| Crystal | Symmetry | System | Functional | Remark | Result | experiment |
|---|---|---|---|---|---|---|
| Ta4TiS10 | - | sheet | DFT-PBE | - | density of states within about 0.2 eV of the Fermi level 0.663 states/eV per atom | - |
| LaFeNi4 | P-6m2 | +2.25% biaxial strain in the (0001) plane, other dimensions held | DFT-PBEsol | - | mean distance to the nearest neighbour 2.528 Å; shortest distance from Ni to its first shell of neighbours 2.446 Å; longest distance from Ni to its first shell of neighbours 2.547 Å | - |
| tetragonal MgHg4S5 | I-4, tetragonal | uniaxially strained by +1.5% along [110] | hybrid DFT (HSE06) | - | calculated band gap 1.14 eV | - |
| Sc2Cd3SnO8 | Cm | - | DFT (r2SCAN) | - | volume 14.0 Å³ per atom | - |
| HfSiTe | - | sheet | optB88-vdW | without LO-TO splitting | highest zone-center phonon 324 cm⁻¹ | - |
| C14 Laves phase TiFe2 | - | -1.6% equibiaxial strain in (0001) | DFT (LDA) | - | volume 11.3 Å³ per atom | unstrained TiFe2 (P63/mmc): volume 13.00 Å³/atom (diffraction) |
| cubic PbSbO3 | Fm-3m, cubic | - | rSCAN | - | calculated band gap 0.24 eV | - |
| monoclinic NaLaZrTiO6 | P2/m, monoclinic | - | hybrid DFT (HSE06) | - | calculated smallest direct gap 3.850 eV | - |
| trigonal PtOTe | P3m1, trigonal | - | rVV10 | - | shear modulus (Hill average) 15.71 GPa; Young's modulus (Hill average) 44.74 GPa; elastic constant C11 179.4 GPa; elastic constant C12 82.99 GPa; elastic constant C13 69.63 GPa; elastic constant C33 111.4 GPa | - |
| orthorhombic HfO2 | Pca21, orthorhombic | - | DFT-PBEsol | - | hole mass (harmonic mean over directions) 1.901 m_e | - |
| rhombohedral GaAlO3 | R-3, rhombohedral | at 1.5 GPa | DFT-PBEsol | - | volume 9.1 Å³ per atom | - |
| monoclinic KTlCoO2 | C2/c, monoclinic | - | PBE+U | - | volume 25.8 Å³ per atom | - |
| tetragonal ScSbGe2Te2 | P4mm, tetragonal | -0.5% equibiaxial strain in (001) | PET-MAD-S 1.6 (machine-learned potential) | - | volume 24.0 Å³ per atom | - |
| orthorhombic HfTi3Si4 | Pmn21, orthorhombic | - | DFT-PBEsol | doubtful: the average over energy may be far from the value at the Fermi level itself, and can even change the other way | density of states within about 0.4 eV of the Fermi level 0.358 states/eV per atom | - |
| brownmillerite Ba2In2O5 | - | - | optB88-vdW | doubtful | hole mass (harmonic mean over directions) 0.747 m_e | - |
| hexagonal NbWTe4 | P-6m2, hexagonal | - | DFT (r2SCAN) | doubtful: it includes the strain energy of another functional's geometry | formation energy -0.28 eV per atom | - |
| HfSn3Se8 | P-4m2 | - | PBE+D3(BJ) | doubtful: the average over energy may be far from the value at the Fermi level itself, and can even change the other way | density of states within about 0.4 eV of the Fermi level 0.255 states/eV per atom | - |
| trigonal Mo4S5Se3 | P3m1, trigonal | +2.4% equibiaxial strain in (0001) | GFN1-xTB (tight binding) | doubtful: it relaxed to a cell whose proportions differ from the given one's by over 8% | volume 19.5 Å³ per atom | - |
| orthorhombic InGa4P5 | Imm2, orthorhombic | uniaxially strained by +3% along [100] | WC | - | electron effective mass 0.08 electron masses | - |
| WTi2SnS8 | C2/m | +2% uniaxial strain along [001] | GFN1-xTB (tight binding) | - | volume 18.8 Å³ per atom | - |
| tetragonal Ga2Al3As5 | I-4m2, tetragonal | - | GFN1-xTB (tight binding) | - | volume 22.6 Å³ per atom | - |
| Cs2Y2S3O | Pm | - | DFT (r2SCAN) | - | electron effective mass 0.51 electron masses | - |
| rock-salt VH | - | - | MACE-MPA-0 (machine-learned potential) | doubtful: the cell is unstable against strain in DFT | bulk modulus 190 GPa | - |
| Pb6ZnTe7 | R-3m | - | DFT-PBEsol | doubtful: the gap is so narrow that the bands may be inverted | hole mass (harmonic mean over directions) 0.120 m_e | - |
| 6H-SiC | P63mc | +2% biaxial strain in the (10-10) plane | DFT-PBE | - | hole mass (harmonic mean over directions) 0.620 m_e; energy relative to the unstrained cell 13.19 meV/atom; mean in-plane stress, positive in tension 9.973 GPa | unstrained SiC (6H, P63mc): hole mass 1 m_e (single overall value) |
| rhombohedral In2NAs | R3m, rhombohedral | -3% equibiaxial strain in (0001) | PET-OMat-S (machine-learned potential) | - | energy relative to the unstrained cell 14.32 meV/atom; mean in-plane stress, positive in tension -3.540 GPa | - |
| SnSi5C2Ge4 | Cm | - | rSCAN | doubtful: it includes the strain energy of another functional's geometry | formation energy 0.23 eV per atom | - |
| orthorhombic HfZrW2Mo2 | Imm2, orthorhombic | - | DFT (r2SCAN) | - | formation energy -0.16 eV per atom | - |
| rhombohedral FePSe3 | R-3, rhombohedral | - | DFT (LDA) | doubtful | density of states within about 0.2 eV of the Fermi level 0.586 states/eV per atom | - |
| Ti3MoAl8 | Amm2 | -0.75% uniaxial strain along [100] | MACE-MPA-0 (machine-learned potential) | - | energy relative to the unstrained cell 0.274 meV/atom; uniaxial stress, positive in tension -0.738 GPa | - |
| tetragonal NaNb4O5F | P4/mmm, tetragonal | - | SevenNet-l3i5 (machine-learned potential) | - | bulk modulus 148 GPa | - |
| La3V5SiO14 | P1 | - | PBE+U | - | volume 13.6 Å³ per atom | - |